NaInTe$_2$ (#140), geometry optimized at the r²SCAN+rVV10 level / LC-ωPBE / calculated E$_g$ (direct) 5.94 eV
monoclinic Al$_2$Mo$_3$O$_{12}$ / revPBE / static dielectric constant κ 7.2
Tl$_2$SeO$_4$ (#62) / r2SCAN+D4 / length of lattice vector a 7.917 Å / b-axis length 5.959 Å / cell length c 10.936 Å; vs measured: a = 7.939, b = 6.084, c = 10.965 Å (diffraction, on the paper's own axes)
Heusler Ni$_2$NbGa (#225) / r2SCANh / heat of formation -0.38 eV atom⁻¹
wolframite InTaO4 (P2/c) / B3LYP / calculated energy gap 5.45 eV
orthorhombic Al$_2$W$_3$O$_{12}$ / rev-vdW-DF2 (remark: without LO-TO splitting) / highest phonon wavenumber at q = 0 (without LO–TO splitting) 1030 cm-1
rock-salt NaBr / BLYP / frequency of the highest optical mode at Γ with LO–TO splitting 186 cm-1 / LO phonon frequency at Γ 186 cm-1; vs measured: zone-centre LO phonon = 209 cm⁻¹ (infrared reflectivity oscillator fit)
Ba2InSbSe5 (Cmc21) / optB86b-vdW / length of lattice vector a 4.316 Å / b-axis length 19.011 Å / cell length c 13.104 Å; vs measured: a = 4.305, b = 18.968, c = 13.034 Å (153 K, diffraction, on the paper's own axes)
alpha-Zn$_3$P$_2$ (#137) / PET-OMat (a learned potential that was trained on PBE), at its own relaxed structure and not DFT's / volume per atom 18.8 Å^3/atom; vs measured: volume = 18.59 Å³/atom (diffraction)
Nd$_2$Te$_3$ (#62), geometry optimized at the r²SCAN+rVV10 level / HISS (remark: 4f levels left out) / calculated E$_g$ (direct) 0.55 eV; vs measured: Nd2Te3 (Th3P4 type, I-43d): band gap = 0.6 eV
TiOBr (#59) / SCAN / Ti spin moment 0.66 μ_B
PdCrO$_2$ delafossite / revPBE+D3 / Cr spin moment 2.19 μ_B; vs measured: ordered moment = 2.2 μB (delafossite, single crystal, for Cr, 2 K, single-crystal neutron diffraction)
α-CsCl, geometry optimized at the r²SCAN+rVV10 level / r2SCAN (remark: of the electrons alone, at long wavelengths) / optical refractive index 1.66 / Δn 0.000; vs measured: refractive index = 1.64 (at 589.3 nm)
ThCr2Si2-type LaPd$_2$As$_2$ / vdW-DF2 / heat of formation -0.74 eV atom⁻¹
TbPO$_4$ (#141) / vdW-DF3-opt2 / aggregate shear modulus 62.3 GPa / tensile modulus (isotropic) 164 GPa / isotropic transverse contraction ratio 0.318 / C$_{11}$ 285 GPa / C$_{12}$ 30.7 GPa / C$_{13}$ 98.2 GPa
corundum-type V$_2$O$_3$ (#167) / B3LYP / volume per atom 10.3 Å^3/atom; vs measured: volume = 9.88 Å³/atom (diffraction)
vaesite (NiS$_2$) / r2SCAN0 / calculated E$_g$ (direct) 4.10 eV
C14 TiMn$_2$ / MACE-MPA-0 (a learned potential that was trained on PBE), at its own relaxed structure and not DFT's / volume per atom 12.7 Å^3/atom; vs measured: volume = 13.38 Å³/atom (diffraction)
shandite Co$_3$Sn$_2$S$_2$ / LDA / heat of formation -0.49 eV atom⁻¹
Ru$_2$Ge$_3$ (#116), single point on the r2SCAN geometry / B3LYP / calculated energy gap 1.22 eV; vs measured: band gap = 0.34 eV (high-temperature, thermal gap)
α-Mg$_3$Bi$_2$ (#164) / r2SCAN+D3 / B$_0$ 43 GPa; vs measured: bulk modulus = 37 GPa (trigonal CaAl2Si2-type, 300 K, equation of state fit to powder XRD)
wolframite-type MgWO$_4$ (#13) / BLYP / length of lattice vector a 4.762 Å / b-axis length 5.814 Å / cell length c 5.014 Å / angle β between lattice vectors a and c 90.63 deg; vs measured: a = 4.689, b = 5.675, c = 4.928 Å (wolframite, powder x-ray diffraction, on the paper's own axes)
AuTeI (#14), geometry optimized at the r²SCAN+rVV10 level / DD-RSH-CAM with spin-orbit coupling / calculated energy gap 1.17 eV; vs measured: optical gap = 0.9 eV (approximate value, spectral reflectance)
B2 TiCo (#221) / LAK / C$_{33}$ 259 GPa / C$_{44}$ 95.9 GPa / C$_{66}$ 95.9 GPa; vs measured: C44 = 68 GPa (rectangular parallelepiped resonance)